We ran DFT-r2SCAN on LaAuTe2 [Pbcm] and found that its shear modulus is 19 GPa and its Young's modulus is 51 GPa.
When CsVN2 [Fd-3m, no. 227] is calculated with DFT-r2SCAN, the formation energy is -0.97 eV per atom.
When CaLa3Fe4O12 [Pm, no. 6] is calculated with DFT-r2SCAN, the formation energy is -2.65 eV per atom.
When chalcopyrite MgGeSb2 (elements: metals) is calculated with DFT-r2SCAN, the energy of the cheapest swap of two unlike atoms is 0.76 eV.
We ran DFT-r2SCAN on SrAs2S4 [P1, no. 1] and found that its density is 3.29 g/cm³, its energy above competing phases is 54 meV/atom and its cohesive energy is 3.54 eV/atom.
We ran band alignment in G0W0 (on r2SCAN's bands) on Sr4TmO(BO3)3(010) surface [Cm, no. 8] (remark: from the mean of two faces 1.1 eV apart; a learned potential puts a cut that couldn't be used 0.37 J/m² lower; 4f levels left out) and found that its ionisation energy by G0W0 at the most stable face is 7.58 eV and its electron affinity by G0W0 at the most stable face is 0.61 eV.
We ran r2SCAN+rVV10 on PdMo7Se16 [P1, no. 1] and found that its formation energy is -0.60 eV per atom.
We ran DFT-r2SCAN on SrAcIn(10-12) surface [P63/mmc, no. 194] and found that its work function is 2.93 eV.
We ran r2SCANh on Ag40GaSb7S32 [Cm, no. 8] and found that its calculated band gap with spin-orbit coupling is 1.53 eV, its density is 6.07 g/cm³ and its energy above competing phases is 18 meV/atom.
When HfSeS [P3m1] is calculated with HSE06+D3, the formation energy is -1.65 eV per atom.
We ran DFT-r2SCAN on GeAs4Se8 [F-43m, no. 216] and found that its electronic permittivity by r2SCAN is 13.83.
We ran r2SCAN+rVV10 on AgGaTeSe [Cc, no. 9] and found that its bulk modulus is 55 GPa.
When Mn2VGe(110) surface [Fm-3m, no. 225] is calculated with DFT-r2SCAN (remark: on (110), next to Mn and V), the energy of NH3's fragments side by side in r2SCAN is -1.98 eV.
We ran DFT-r2SCAN on WRh3 [P63/mmc, no. 194] (elements: metals) and found that its energy of the cheapest swap of two unlike atoms is 1.32 eV.
We ran PBE0 on CrHf7Zr8O32 [I-42m, no. 121] and found that its density is 8.03 g/cm³ and its energy above competing phases is 57 meV/atom.
When Sr3Zr2O7(100) surface [Fmm2, no. 42] is calculated with DFT-r2SCAN, the surface energy is 1.03 J/m².
We ran DFT-HSE06 on Be15HgGe16P32 [P-4, no. 81] and found that its volume is 17.7 Å³ per atom.
We ran DFT-HSE06 on K2SrCdSb2 [Pmc21] and found that its calculated band gap is 0.89 eV.
When Dy3CoGe3 [C2/m, no. 12] is calculated with DFT-r2SCAN, the volume is 20.5 Å³ per atom.
When RhPd7 [R-3m] is calculated with DFT-r2SCAN, the volume is 14.9 Å³ per atom.
When TmNiIn4(112) surface [Cmcm, no. 63] is calculated with RPBE, the adsorption energy of H by RPBE is -0.42 eV.
When Sr2NbO4(110) surface [I4/mmm, no. 139] is calculated with DFT-r2SCAN, the surface energy is 0.98 J/m².
We ran DFT-r2SCAN on Ti2CSe(0001) surface [P63/mmc, no. 194] and found that its adsorption energy of whole H2 in r2SCAN is -0.26 eV.
When CaGa2P2 [P63/mmc, no. 194] is calculated with DFT-r2SCAN, the net magnetic moment is 0.00 μB per atom.
When interstitial Cu in Ag4CdGe2S7 [Cc] is calculated with the study of a defect (r2SCAN, against HSE06's band edges), the defect's formation energy in mid-gap, under the growth that favours it is 0.71 eV and the interstitial's formation energy in mid-gap, from its element is 0.36 eV.
We ran DFT-r2SCAN on CoCuSb2 [P-3m1, no. 164] (remark: the magnetic order is undecided) and found that its largest atomic moment is 0.27 μB, its magnetisation is 0.05 T, its size of the spin polarisation at Fermi level is 19 % and its lead of parallel spins over the best other order is 2 meV per magnetic atom.
When GdTaGe [P4/nmm, no. 129] is calculated with DFT-r2SCAN, the mean energy of a set of vacancies is 2.94 eV.
When SbAs3Se6 [P21/m] is calculated with r2SCAN+rVV10, the density is 5.31 g/cm³, the energy above competing phases is 27 meV/atom and the cohesive energy is 2.97 eV/atom.
We ran DFT-r2SCAN on Ag3SF [R3, no. 146] and found that its volume is 17.9 Å³ per atom.
We ran DFT-r2SCAN on BaNi2Si [Pmmn, no. 59] and found that its density is 5.94 g/cm³, its energy above competing phases is -45 meV/atom, its cohesive energy is 4.46 eV/atom and its states at Fermi level is 0.41 per eV per atom.
We ran the study of a defect (r2SCAN+rVV10, against HSE06's band edges) on an interstitial Cd atom (Cd_{i}) in Bi3AsTe6 [R3m, no. 160] and found that its defect's formation energy in mid-gap, under the growth that favours it is 0.83 eV and its interstitial's formation energy in mid-gap, from its element is -0.19 eV.
When Ag2InGaTe4 [I-4, no. 82] is calculated with G0W0 with the Wannier-Mott model (from r2SCAN) (remark: with the binding by the Wannier-Mott model), the calculated optical gap by G0W0 and the Bethe-Salpeter equation is 1.11 eV and the energy of the lowest direct exciton by G0W0 and the Bethe-Salpeter equation is 1.11 eV. In experiments on AgGa0.5In0.5Te2 (alloy, I-42d), the band gap is 1.12 eV (film, 295 K, optical absorption edge).